Tm2O2S (P-3m1): theory against experiment

Volume. In the lab it is 15.90 Å³/atom (diffraction) and 15.83 Å³/atom (diffraction). Calculations give 15.41 Å³/atom with r²SCAN+rVV10, 15.41 Å³/atom with PBEsol, 15.51 Å³/atom with HSE06, 15.84 Å³/atom with PET-OMat-S (machine-learned potential), 15.51 Å³/atom with r2SCAN and 15.81 Å³/atom with PBE.

Lattice constant c. In the lab it is 6.538 Å (diffraction), 6.523 Å (diffraction) and 6.521 Å (powder XRD). Calculations give 6.455 Å with PBEsol.

Lattice constant a. In the lab it is 3.74 Å (powder XRD) and 3.747 Å (La2O3 type). Calculations give 3.713 Å with PBEsol.

Density. Measurements give 8.59 g/cm³ (X-ray). Calculations give 8.44 g/cm³ with PBE, 8.66 g/cm³ with r²SCAN+rVV10, 8.61 g/cm³ with r2SCAN, 8.61 g/cm³ with HSE06 and 8.659 g/cm³ with PBEsol.